[optB88-vdW] A15 trichromium silicide: lattice constant a = 4.510 Å; vs observed: a = 4.555 Å (A15)
[PBE+D3] kalininite (zinc thiochromite) (remark: D3 may have made this false): lattice constant a = 9.965 Å; vs observed: a = 9.983 Å (cubic spinel, powder, 300 K, X-ray diffraction)